Computed values

formula	space group	functional	result	experiment
Ga4SnSb2Te	I-42m	Boltzmann equation in r2SCAN+rVV10	share of the lattice thermal conductivity that is tunnelling between modes at 300 K by the Boltzmann equation in r2SCAN 1.04 %; ratio of the best direction's lattice thermal conductivity to the worst's at 300 K by the Boltzmann equation in r2SCAN 1.12; lattice thermal conductivity in its worst direction at 300 K by the Boltzmann equation in r2SCAN 13.39 W/(m K); mean width of the phonons, as a share of their frequency, at 300 K by the Boltzmann equation in r2SCAN 0.74 %; mean lattice thermal conductivity at 300 K by the Boltzmann equation in r2SCAN 14.43 W/(m K); mean lattice thermal conductivity in r2SCAN with dispersion forces at 300 K in grains of 20 nm 2.833 W/(m K)	-
cubic CoScTe	#216	Boltzmann equation in r2SCAN	share of the lattice thermal conductivity that is tunnelling between modes at 300 K by the Boltzmann equation in r2SCAN 0.40 %; ratio of the best direction's lattice thermal conductivity to the worst's at 300 K by the Boltzmann equation in r2SCAN 1.00; lattice thermal conductivity in its worst direction at 300 K by the Boltzmann equation in r2SCAN 15.01 W/(m K); mean width of the phonons, as a share of their frequency, at 300 K by the Boltzmann equation in r2SCAN 0.44 %; mean lattice thermal conductivity at 300 K by the Boltzmann equation in r2SCAN 15.01 W/(m K)	-
monoclinic ZrO2	-	Boltzmann equation in r2SCAN	share of the lattice thermal conductivity that is tunnelling between modes at 300 K by the Boltzmann equation in r2SCAN 4.36 %; ratio of the best direction's lattice thermal conductivity to the worst's at 300 K by the Boltzmann equation in r2SCAN 1.34; lattice thermal conductivity in its worst direction at 300 K by the Boltzmann equation in r2SCAN 8.70 W/(m K); mean width of the phonons, as a share of their frequency, at 300 K by the Boltzmann equation in r2SCAN 1.59 %; mean lattice thermal conductivity at 300 K by the Boltzmann equation in r2SCAN 10.27 W/(m K); mean lattice thermal conductivity in r2SCAN at 300 K in grains of 20 nm 5.14 W/(m K)	thermal conductivity 7.1 W/(m K) (monoclinic, ceramic, 298 K)
tetragonal BeCdSi2As4	#82	Boltzmann equation in r2SCAN	share of the lattice thermal conductivity that is tunnelling between modes at 300 K by the Boltzmann equation in r2SCAN 0.34 %; ratio of the best direction's lattice thermal conductivity to the worst's at 300 K by the Boltzmann equation in r2SCAN 1.24; lattice thermal conductivity in its worst direction at 300 K by the Boltzmann equation in r2SCAN 14.43 W/(m K); mean width of the phonons, as a share of their frequency, at 300 K by the Boltzmann equation in r2SCAN 0.51 %; mean lattice thermal conductivity at 300 K by the Boltzmann equation in r2SCAN 16.74 W/(m K); mean lattice thermal conductivity in r2SCAN at 300 K in grains of 20 nm 3 W/(m K)	-
chalcopyrite CuGaTe2	-	Boltzmann equation in r2SCAN	share of the lattice thermal conductivity that is tunnelling between modes at 300 K by the Boltzmann equation in r2SCAN 1.26 %; ratio of the best direction's lattice thermal conductivity to the worst's at 300 K by the Boltzmann equation in r2SCAN 1.00; lattice thermal conductivity in its worst direction at 300 K by the Boltzmann equation in r2SCAN 11.71 W/(m K); mean width of the phonons, as a share of their frequency, at 300 K by the Boltzmann equation in r2SCAN 1.03 %; mean lattice thermal conductivity at 300 K by the Boltzmann equation in r2SCAN 11.73 W/(m K); mean lattice thermal conductivity in r2SCAN at 300 K in grains of 20 nm 2.52 W/(m K)	thermal conductivity 8 W/(m K) (polycrystal, 295 K, laser flash with Dulong-Petit heat capacity)
monoclinic Mg3Te2Se	#9	Boltzmann equation in r2SCAN+rVV10	share of the lattice thermal conductivity that is tunnelling between modes at 300 K by the Boltzmann equation in r2SCAN 1.20 %; ratio of the best direction's lattice thermal conductivity to the worst's at 300 K by the Boltzmann equation in r2SCAN 1.15; lattice thermal conductivity in its worst direction at 300 K by the Boltzmann equation in r2SCAN 7.85 W/(m K); mean width of the phonons, as a share of their frequency, at 300 K by the Boltzmann equation in r2SCAN 0.77 %; mean lattice thermal conductivity in r2SCAN with dispersion forces at 300 K 8.56 W/(m K)	-
beta-AuSe	-	Boltzmann equation in r2SCAN+rVV10	share of the lattice thermal conductivity that is tunnelling between modes at 300 K by the Boltzmann equation in r2SCAN 0.00 %; mean width of the phonons, as a share of their frequency, in r2SCAN with dispersion forces at 300 K 0.7 %	-
monoclinic Cs2SnSe3	#12	Boltzmann equation in r2SCAN+rVV10	share of the lattice thermal conductivity that is tunnelling between modes at 300 K by the Boltzmann equation in r2SCAN 30.40 %; ratio of the best direction's lattice thermal conductivity to the worst's at 300 K by the Boltzmann equation in r2SCAN 2.13; lattice thermal conductivity in its worst direction at 300 K by the Boltzmann equation in r2SCAN 0.22 W/(m K); mean width of the phonons, as a share of their frequency, at 300 K by the Boltzmann equation in r2SCAN 6.74 %; mean lattice thermal conductivity at 300 K by the Boltzmann equation in r2SCAN 0.36 W/(m K)	-
orthorhombic Ca2SnO4	#55	Boltzmann equation in r2SCAN	share of the lattice thermal conductivity that is tunnelling between modes at 300 K by the Boltzmann equation in r2SCAN 3.07 %; ratio of the best direction's lattice thermal conductivity to the worst's at 300 K by the Boltzmann equation in r2SCAN 1.95; lattice thermal conductivity in r2SCAN at 300 K in the worst direction 8.68 W/(m K); mean width of the phonons, as a share of their frequency, at 300 K by the Boltzmann equation in r2SCAN 1.41 %; mean lattice thermal conductivity at 300 K by the Boltzmann equation in r2SCAN 11.47 W/(m K)	-
cubic Sr6ZrO8	#225	Boltzmann equation in r2SCAN	share of the lattice thermal conductivity that is tunnelling between modes at 300 K by the Boltzmann equation in r2SCAN 7.66 %; ratio of the best direction's lattice thermal conductivity to the worst's at 300 K by the Boltzmann equation in r2SCAN 1.00; lattice thermal conductivity in its worst direction at 300 K by the Boltzmann equation in r2SCAN 4.79 W/(m K); mean width of the phonons, as a share of their frequency, at 300 K by the Boltzmann equation in r2SCAN 2.92 %; mean lattice thermal conductivity in r2SCAN at 300 K 4.79 W/(m K)	-
AlTaO4	C2/m	Boltzmann equation in r2SCAN	share of the lattice thermal conductivity that is tunnelling between modes at 300 K by the Boltzmann equation in r2SCAN 1.72 %; ratio of the best direction's lattice thermal conductivity to the worst's at 300 K by the Boltzmann equation in r2SCAN 1.53; lattice thermal conductivity in r2SCAN at 300 K in the worst direction 15.0 W/(m K); mean width of the phonons, as a share of their frequency, at 300 K by the Boltzmann equation in r2SCAN 1.34 %; mean lattice thermal conductivity at 300 K by the Boltzmann equation in r2SCAN 17.84 W/(m K)	thermal conductivity 3.9 W/(m K) (polycrystal, 94.5% dense, 298 K, laser flash with DSC heat capacity)
MgZnSi2P4	I-4	Boltzmann equation in r2SCAN	share of the lattice thermal conductivity that is tunnelling between modes at 300 K by the Boltzmann equation in r2SCAN 0.57 %; ratio of the best direction's lattice thermal conductivity to the worst's at 300 K by the Boltzmann equation in r2SCAN 1.01; lattice thermal conductivity in its worst direction at 300 K by the Boltzmann equation in r2SCAN 19.44 W/(m K); mean width of the phonons, as a share of their frequency, at 300 K by the Boltzmann equation in r2SCAN 0.70 %; mean lattice thermal conductivity in r2SCAN at 300 K 19.5 W/(m K)	-
Ag2CdSnTe4	I-42m	Boltzmann equation in r2SCAN+rVV10	share of the lattice thermal conductivity that is tunnelling between modes at 300 K by the Boltzmann equation in r2SCAN 10.25 %; ratio of the best direction's lattice thermal conductivity to the worst's at 300 K by the Boltzmann equation in r2SCAN 1.20; lattice thermal conductivity in its worst direction at 300 K by the Boltzmann equation in r2SCAN 0.82 W/(m K); mean width of the phonons, as a share of their frequency, at 300 K by the Boltzmann equation in r2SCAN 5.14 %; mean lattice thermal conductivity in r2SCAN with dispersion forces at 300 K 0.927 W/(m K)	-
CsInO2	P63/mmc	Boltzmann equation in r2SCAN	share of the lattice thermal conductivity that is tunnelling between modes at 300 K by the Boltzmann equation in r2SCAN 3.00 %; ratio of the best direction's lattice thermal conductivity to the worst's at 300 K by the Boltzmann equation in r2SCAN 1.43; lattice thermal conductivity in its worst direction at 300 K by the Boltzmann equation in r2SCAN 5.10 W/(m K); mean width of the phonons, as a share of their frequency, at 300 K by the Boltzmann equation in r2SCAN 3.40 %; mean lattice thermal conductivity in r2SCAN at 300 K 6.55 W/(m K)	-
monoclinic Ge2TeSe2	#9	Boltzmann equation in r2SCAN+rVV10	share of the lattice thermal conductivity that is tunnelling between modes at 300 K by the Boltzmann equation in r2SCAN 20.02 %; ratio of the best direction's lattice thermal conductivity to the worst's at 300 K by the Boltzmann equation in r2SCAN 1.08; lattice thermal conductivity in its worst direction at 300 K by the Boltzmann equation in r2SCAN 0.42 W/(m K); mean width of the phonons, as a share of their frequency, at 300 K by the Boltzmann equation in r2SCAN 3.51 %; mean lattice thermal conductivity at 300 K by the Boltzmann equation in r2SCAN 0.43 W/(m K)	-
Cu2ZrSe3	C2/m	Boltzmann equation in r2SCAN	share of the lattice thermal conductivity that is tunnelling between modes at 300 K by the Boltzmann equation in r2SCAN 11.79 %; ratio of the best direction's lattice thermal conductivity to the worst's at 300 K by the Boltzmann equation in r2SCAN 2.12; lattice thermal conductivity in its worst direction at 300 K by the Boltzmann equation in r2SCAN 0.84 W/(m K); mean width of the phonons, as a share of their frequency, at 300 K by the Boltzmann equation in r2SCAN 5.03 %; mean lattice thermal conductivity in r2SCAN at 300 K 1.36 W/(m K)	-
trigonal InGeTe3	#162	Boltzmann equation in r2SCAN+rVV10	share of the lattice thermal conductivity that is tunnelling between modes at 300 K by the Boltzmann equation in r2SCAN 5.87 %; ratio of the best direction's lattice thermal conductivity to the worst's at 300 K by the Boltzmann equation in r2SCAN 2.95; lattice thermal conductivity in r2SCAN with dispersion forces at 300 K in the worst direction 0.76 W/(m K); mean width of the phonons, as a share of their frequency, in r2SCAN with dispersion forces at 300 K 2.7 %; mean lattice thermal conductivity at 300 K by the Boltzmann equation in r2SCAN 1.75 W/(m K)	InGeTe3 (R-3): thermal conductivity 1.083 W/(m K) (polycrystal, 300 K, less the electrons' part, total conductivity less the Wiedemann-Franz electronic part)
orthorhombic Gd2ZrO5	#63	Boltzmann equation in r2SCAN	share of the lattice thermal conductivity that is tunnelling between modes at 300 K by the Boltzmann equation in r2SCAN 3.83 %; mean width of the phonons, as a share of their frequency, at 300 K by the Boltzmann equation in r2SCAN 2.04 %	-
monoclinic RbCuPdSe5	#11	Boltzmann equation in r2SCAN	share of the lattice thermal conductivity that is tunnelling between modes at 300 K by the Boltzmann equation in r2SCAN 12.27 %; ratio of the best direction's lattice thermal conductivity to the worst's at 300 K by the Boltzmann equation in r2SCAN 2.58; lattice thermal conductivity in r2SCAN at 300 K in the worst direction 0.509 W/(m K); mean width of the phonons, as a share of their frequency, at 300 K by the Boltzmann equation in r2SCAN 2.63 %; mean lattice thermal conductivity at 300 K by the Boltzmann equation in r2SCAN 0.98 W/(m K)	-
rhombohedral CdInPS	#160	Boltzmann equation in r2SCAN	share of the lattice thermal conductivity that is tunnelling between modes at 300 K by the Boltzmann equation in r2SCAN 0.00 %; ratio of the best direction's lattice thermal conductivity to the worst's at 300 K by the Boltzmann equation in r2SCAN 1.07; lattice thermal conductivity in its worst direction at 300 K by the Boltzmann equation in r2SCAN 17.74 W/(m K); mean width of the phonons, as a share of their frequency, at 300 K by the Boltzmann equation in r2SCAN 0.60 %; mean lattice thermal conductivity in r2SCAN at 300 K 18.5 W/(m K)	-
triclinic AuSc3O6	#2	Boltzmann equation in r2SCAN	share of the lattice thermal conductivity that is tunnelling between modes at 300 K by the Boltzmann equation in r2SCAN 6.40 %; ratio of the best direction's lattice thermal conductivity to the worst's at 300 K by the Boltzmann equation in r2SCAN 1.78; lattice thermal conductivity in r2SCAN at 300 K in the worst direction 5.29 W/(m K); mean width of the phonons, as a share of their frequency, at 300 K by the Boltzmann equation in r2SCAN 2.40 %; mean lattice thermal conductivity at 300 K by the Boltzmann equation in r2SCAN 7.47 W/(m K)	-
double perovskite Ba2ZnWO6	-	Boltzmann equation in r2SCAN	share of the lattice thermal conductivity that is tunnelling between modes at 300 K by the Boltzmann equation in r2SCAN 7.00 %; ratio of the best direction's lattice thermal conductivity to the worst's at 300 K by the Boltzmann equation in r2SCAN 1.00; lattice thermal conductivity in its worst direction at 300 K by the Boltzmann equation in r2SCAN 4.54 W/(m K); mean width of the phonons, as a share of their frequency, at 300 K by the Boltzmann equation in r2SCAN 2.20 %; mean lattice thermal conductivity in r2SCAN at 300 K 4.54 W/(m K)	-
tetradymite Bi2Te2S	-	Boltzmann equation in r2SCAN+rVV10	share of the lattice thermal conductivity that is tunnelling between modes at 300 K by the Boltzmann equation in r2SCAN 5.00 %; ratio of the best direction's lattice thermal conductivity to the worst's at 300 K by the Boltzmann equation in r2SCAN 3.46; lattice thermal conductivity in r2SCAN with dispersion forces at 300 K in the worst direction 0.79 W/(m K); mean width of the phonons, as a share of their frequency, in r2SCAN with dispersion forces at 300 K 2.9 %; mean lattice thermal conductivity at 300 K by the Boltzmann equation in r2SCAN 2.07 W/(m K)	-
orthorhombic Li2CdSnS4	#31	Boltzmann equation in r2SCAN+rVV10	share of the lattice thermal conductivity that is tunnelling between modes at 300 K by the Boltzmann equation in r2SCAN 2.00 %; ratio of the best direction's lattice thermal conductivity to the worst's at 300 K by the Boltzmann equation in r2SCAN 2.40; lattice thermal conductivity in its worst direction at 300 K by the Boltzmann equation in r2SCAN 3.12 W/(m K); mean width of the phonons, as a share of their frequency, in r2SCAN with dispersion forces at 300 K 1.3 %; mean lattice thermal conductivity at 300 K by the Boltzmann equation in r2SCAN 5.35 W/(m K)	-